SrIn2As2 [#194] by RPBE => ΔH_f -0.59 eV atom⁻¹
tetragonal TlSe [I4/mcm] by r2SCAN+D3 => ΔH_f -0.38 eV atom⁻¹; vs lab value: formation enthalpy = -14.57 kcal/mol, or -0.3159 eV/atom (298 K)
HoRh2 [#227] by r2SCANh => ΔH_f -0.87 eV atom⁻¹
LiCa3OsO6 [#167] by revPBE+D3 => ΔH_f -2.31 eV atom⁻¹
chalcopyrite ZnSnAs2 by r2SCAN+rVV10, corrected for spin-orbit coupling => ΔH_f -0.25 eV atom⁻¹; vs lab value: formation enthalpy = -58.6 kJ/mol
IrS2 [#62] by DFT-r2SCAN => ΔH_f -0.53 eV atom⁻¹; vs lab value: formation enthalpy = -0.477 eV/atom (298 K)
calcite-type FeBO3 [R-3c] by r2SCAN+U => ΔH_f -2.19 eV atom⁻¹
D024 ZrPd3 [#194] by B3LYP => ΔH_f -0.95 eV atom⁻¹; vs lab value: formation enthalpy = -338 kJ/mol
GdSi [#62] by B3LYP => ΔH_f -0.71 eV atom⁻¹
BaV2O6·H2O [#19] by RPBE (remark: it relaxed far from the starting structure) => ΔH_f -2.15 eV atom⁻¹
Tl3PS4 [#62] by DFT-PBE => ΔH_f -0.43 eV atom⁻¹
Au2HfAl [#225] by DFT-HSE06 => ΔH_f -0.53 eV atom⁻¹
M-type hexaferrite BaFe12O19 by DFT (LDA) => ΔH_f -1.65 eV atom⁻¹
Na2O2 [#189] by optB88-vdW => ΔH_f -1.29 eV atom⁻¹; vs lab value: formation enthalpy = -513.2 kJ/mol (hexagonal, 298 K)
Heusler-type Mn3Si by DFT-r2SCAN => ΔH_f -0.20 eV atom⁻¹; vs lab value: formation enthalpy = -0.268 eV/atom (298 K)
ZrSiS [#129] by PBE0 => ΔH_f -1.36 eV atom⁻¹
tetragonal PdS by B3LYP => ΔH_f -0.49 eV atom⁻¹; vs lab value: formation enthalpy = -75 kJ/mol
colquiriite LiCaAlF6 by r2SCAN+D3 => ΔH_f -3.89 eV atom⁻¹
BaFeF4 [#36] by PBE+D3 => ΔH_f -2.92 eV atom⁻¹
Pb2(VO)3(SeO3)5 [Pnma] by PBE+D3 (remark: D3 may have made this false) => ΔH_f -1.37 eV atom⁻¹
zinc-blende GaAs [F-43m] by BLYP => ΔH_f -0.36 eV atom⁻¹; vs lab value: formation enthalpy = -71 kJ/mol (298 K)
LiSrAl3N4 [#2] by LAK => ΔH_f -1.28 eV atom⁻¹
ThOS [#129] by BEEF-vdW => ΔH_f -3.08 eV atom⁻¹
tetragonal AgInSe2 by DFT (LDA) => ΔH_f -0.35 eV atom⁻¹; vs lab value: formation enthalpy = -241.8 kJ/mol